Computed values

intermetallic ZrRh<sub>6</sub>Al (P4/mmm, #123), +2% biaxial strain in the (001) plane
functional: DFT-PBEsol
cell volume per atom: 14.5 Å^3/atom

Cu3Fe2Co (Pm), at 4 GPa
functional: EAM (force field)
cell volume per atom: 11.6 Å^3/atom

W3MoS7Te (P3m1)
functional: GFN1-xTB (tight binding)
remark: doubtful: it relaxed to a cell whose proportions differ from the given one's by over 8%
cell volume per atom: 17.4 Å^3/atom

wolframite InTaO<sub>4</sub>, +1% biaxial strain in the (001) plane
functional: DFT-PBEsol
cell volume per atom: 12.2 Å^3/atom
experiment: unstrained InTaO4 (P2/c): volume 11.98 Å³/atom (diffraction)

Ge6SSe4Te (Cm), at 4.5 GPa
functional: PET-OMAD-S (machine-learned potential)
cell volume per atom: 20.5 Å^3/atom

Ta<sub>4</sub>ReWMnFe (Pmm2, #25)
functional: PET-OMat-S (machine-learned potential)
cell volume per atom: 15.6 Å^3/atom

intermetallic Fe<sub>7</sub>InAl<sub>4</sub> (P-3m1, #164)
functional: DFT-r2SCAN
cell volume per atom: 13.2 Å^3/atom

CSe<sub>2</sub> (Pbcn, #60)
functional: r²SCAN+D3(BJ)
cell volume per atom: 29.7 Å^3/atom

Ge5NbSiTi2 (C2), under an applied pressure of 2 GPa
functional: r²SCAN+rVV10
cell volume per atom: 15.3 Å^3/atom

TeCl<sub>4</sub> (I4<sub>1</sub>/amd, #141)
functional: PET-MAD-S 1.6+D3(BJ) (machine-learned potential)
cell volume per atom: 29.5 Å^3/atom
experiment: TeCl4 (C2/c): volume 30.23 Å³/atom (diffraction)

Ga2SiSe (Fdd2)
functional: DFT-PBEsol
cell volume per atom: 23.3 Å^3/atom

SrBaO4 (C2/m)
functional: DFT-r2SCAN
cell volume per atom: 15.3 Å^3/atom